## rhombohedral Sr2LaRuO6 in R-3
r²SCAN results
maximum magnetic moment on an individual atom: 1.62 μ_B
saturation magnetization: 0.00 T
ferromagnetic stabilization energy relative to the lowest competing magnetic order: -31.1 meV per magnetic atom

## orthorhombic K2NaSb in Cmcm
HSE06 results
calculated VBM–CBM gap: 0.88 eV

## hexagonal Hf2CSb in P6_3/mmc
optB86b-vdW results
ρ_calc: 11.83 g/cm^3
E_hull (compound itself excluded from the hull): 11 meV/atom
Fermi-level density of states: 0.46 per eV per atom

## trigonal Sr2SiO4 in P-3m1
r²SCAN results
formation enthalpy: -3.11 eV atom⁻¹
experiment: Sr2SiO4 (phase not stated): formation enthalpy -2304.5 kJ/mol (298 K)

## monoclinic C5H8S2 in P2_1/c
r2SCAN+D4 results
magnetic moment: 0.00 μB/atom

## tetragonal Cu3SiO4 in I-42m
r2SCAN+U results
calculated lowest direct bandgap: 0.41 eV

## hexagonal Ho3CuGeS7(10-10) surface in P6_3
r²SCAN results
remark: 4f levels left out
ionization potential (IP): 5.84 eV

## tetragonal Ti2NbSi in P4_2/n
r²SCAN results
remark: the magnetic order is undecided
maximum magnetic moment on an individual atom: 0.26 μ_B
saturation magnetization: 0.00 T
magnitude of the spin polarisation of the Fermi-level density of states: 0.00 %
ferromagnetic stabilization energy relative to the lowest competing magnetic order: -1 meV per magnetic atom

## cubic Fe in Im-3m, spin polarization neglected
r²SCAN results
formation enthalpy: 1.05 eV atom⁻¹

## hexagonal Sc2O2Se in P6_3/mmc
r²SCAN results
magnetic moment: 0.00 μB/atom

## monoclinic TlSeS(001) surface in C2/c
r2SCAN+rVV10 results
specific surface energy: 0.27 J m⁻²

## rhombohedral Ca4Se3Cl2 in R-3m
HSE06 results
calculated lowest direct bandgap: 4.36 eV

## monoclinic Y4Al2O9 in P2_1/c, compare: mixture
LDA results
V_0 (LDA): 13.06 Å^3/atom
E_form calculated within the LDA: -3.746 eV atom⁻¹
experiment: volume 13.60 Å³/atom (293 K, diffraction)

## monoclinic SrFe2O4 in P2_1/c
r2SCAN+U results
magnetic moment: 0.00 μB/atom

## Ti2Ag in I4/mmm
r²SCAN results
formation enthalpy: -0.04 eV atom⁻¹
experiment: formation enthalpy -0.02384 eV/atom (powder, direct synthesis calorimetry)

## CaMgAg in Pnma
r²SCAN results
bulk modulus K: 42 GPa